First-principles data

At the SevenNet-0 (machine-learned potential) level, Pb2ZrTaO6 (P4/mmm) shows an E_f of -2.26 eV atom⁻¹.
According to PET-MAD-S 1.6+D3(BJ) (machine-learned potential), ordered Ta0.5Nb0.5P (#44) has an E_f of -1.11 eV atom⁻¹.
According to PET-OMat-S (machine-learned potential), VSnS4 (#164) (remark: doubtful: it includes the strain energy of another functional's geometry) has an E_f of -0.51 eV atom⁻¹.
According to PET-OMat-S (machine-learned potential), GeSi5C6 (P3m1) has an E_f of -0.15 eV atom⁻¹.
According to SCAN, Ta6WB7 (#12) (remark: doubtful: it includes the strain energy of another functional's geometry) has an E_f of -0.57 eV atom⁻¹.
At the SevenNet-0 (machine-learned potential) level, Co2Ni3Cu3 (#99) shows an E_f of 0.05 eV atom⁻¹.
At the PBEsol level, ordered Ta0.25Nb0.75As0.5Sb0.5 (#25) shows an E_f of -0.40 eV atom⁻¹.
At the r2SCAN+D3(BJ) level, RbBH8O7 (#2) (remark: doubtful: it includes the strain energy of another functional's geometry) shows an E_f of -1.31 eV atom⁻¹.
According to PET-OMat-S (machine-learned potential), ordered CdS0.2Te0.8 (#139) has an E_f of -0.30 eV atom⁻¹.
According to PET-MAD-S 1.6 (machine-learned potential), ordered Ge0.375Si0.625 (#8) has an E_f of 0.00 eV atom⁻¹.
At the PBE+D3(BJ) level, ordered Sn0.25Si0.5Ge0.25O2 (#3) (remark: doubtful: it includes the strain energy of another functional's geometry) shows an E_f of -2.08 eV atom⁻¹.
At the PBE level, YTe (P63/mmc) shows an E_f of -1.34 eV atom⁻¹.
According to MACE-MPA-0+D3(BJ) (machine-learned potential), scandium tantalate (#115) has an E_f of -3.28 eV atom⁻¹.
According to LDA, silicon carbide (#187) (remark: doubtful: it includes the strain energy of another functional's geometry) has an E_f of 0.99 eV atom⁻¹. In the lab, SiC (3C, F-43m) shows a formation enthalpy of -0.325 eV/atom (298 K).
At the PET-OMat-S (machine-learned potential) level, ordered In0.5Ga0.5Sb (#156) shows an E_f of -0.10 eV atom⁻¹.
At the PBE+U level, CsRbCr2F10 (P21) shows an E_f of -2.90 eV atom⁻¹.
At the LDA level, ordered PbS0.5Se0.5 (#38) (remark: doubtful: it includes the strain energy of another functional's geometry) shows an E_f of -0.51 eV atom⁻¹.
According to LDA, TaMoS4 (#187) has an E_f of -1.33 eV atom⁻¹.
According to PBEsol, ZrNb2MoN4 (P3m1) has an E_f of -1.12 eV atom⁻¹.
According to r2SCAN, ScB2N3 (#156) (remark: doubtful: it includes the strain energy of another functional's geometry) has an E_f of -0.78 eV atom⁻¹.
According to LAK, TiCo (#166) (remark: doubtful: it includes the strain energy of another functional's geometry) has an E_f of 0.22 eV atom⁻¹. Experimentally, TiCo (Pm-3m) has a formation enthalpy of -82.6 kJ/mol (298 K, direct synthesis calorimetry).
According to PBEsol+D3(BJ), Li2LaIn (#225) has an E_f of -0.37 eV atom⁻¹.
According to r2SCAN, monoclinic ferroelectric SnPS3 (remark: doubtful: it includes the strain energy of another functional's geometry) has an E_f of -0.44 eV atom⁻¹.
According to PBE, HfSiN2O (#4) has an E_f of -1.83 eV atom⁻¹.
According to LDA, Al3P2As (#156) has an E_f of -0.58 eV atom⁻¹.
At the PBE+D3(BJ) level, Al2B4N5Sb (P3m1) shows an E_f of -0.47 eV atom⁻¹.
At the SevenNet-l3i5 (machine-learned potential) level, ZrGeSiS6 (#3) shows an E_f of -0.55 eV atom⁻¹.
According to rSCAN, C15 ScAl2 (remark: doubtful: it includes the strain energy of another functional's geometry) has an E_f of -0.56 eV atom⁻¹. Experiment gives it a formation enthalpy of -141.6 kJ/mol, or -0.4892 eV/atom (reaction calorimetry).
According to r2SCAN+D3(BJ), ordered AlTe0.25Se0.5S0.25 (#156) (remark: doubtful: it includes the strain energy of another functional's geometry) has an E_f of -0.73 eV atom⁻¹.
At the MACE-MPA-0+D3(BJ) (machine-learned potential) level, LaBiIn2O6 (#164) shows an E_f of -2.16 eV atom⁻¹.
According to PBE, CoAgSnSb (Pmn21) has an E_f of 0.13 eV atom⁻¹.
According to r2SCAN, Mg3Sn2O5 (#71) (remark: doubtful: it includes the strain energy of another functional's geometry) has an E_f of -2.18 eV atom⁻¹.